Within r2SCAN+rVV10, AuO₂ (P4₂/mnm) (remark: doubtful: it includes the strain energy of another functional's geometry) is found to have a ΔHf of 0.04 eV per atom. Experiment gives Ba2ZrTiO6 (alloy, Pm-3m) at ambient pressure a band gap of 3.3 eV (diffuse reflectance). Within GW (G0W0@PBE), Ba2ZrTiO6 (Fm-3m) (at 10 GPa) is found to have a calculated band gap of 3.87 eV. Within rev-vdW-DF2, HfPtS2Te2 (Pm) (-1% biaxial strain in the (001) plane) is found to have a largest S–ligand distance in the first coordination shell of 2.612 Å and an εzz (z normal to the (001) plane) of 1.095 %. Ti4Nb2CN5 (P-3m1) was studied in r²SCAN, where its ΔHf equals -1.53 eV per atom. Within PBEsol, ordered Si₀.₇₅Ge₀.₂₅O₂ (C2) (applied [010]–[001] shear of +3.38%) is found to have a mean NN distance of 1.632 Å, a shortest bond length from Si to its first coordination sphere of 1.616 Å and a largest Si–ligand distance in the first coordination shell of 1.634 Å. Ni₃Ru₂Ta₂Si₈ (R3m) ((0001) biaxial strain, ε = +1%) was studied in MACE-MPA-0 (machine-learned potential), where its mean atomic volume equals 15.1 A^3/atom. Within rev-vdW-DF2, CdSn₃O₄ (C2/m) is found to have a calculated min. direct gap of 1.066 eV. Within revPBE+D3(BJ), Mg2CdZn3O6 (R3) (+2.4% uniaxial strain along [0001]) is found to have a calculated min. direct gap of 1.300 eV.